Calculated properties

C15 HfZn₂, +0.8% (001) biaxial strain
functional: PET-OMat-S (machine-learned potential)
volume: 16.7 Å³/atom
observed: unstrained HfZn2 (Fd-3m): volume 16.34 Å³/atom (diffraction)

MoPt in Pmma
functional: MACE-MPA-0 (machine-learned potential)
volume: 15.2 Å³/atom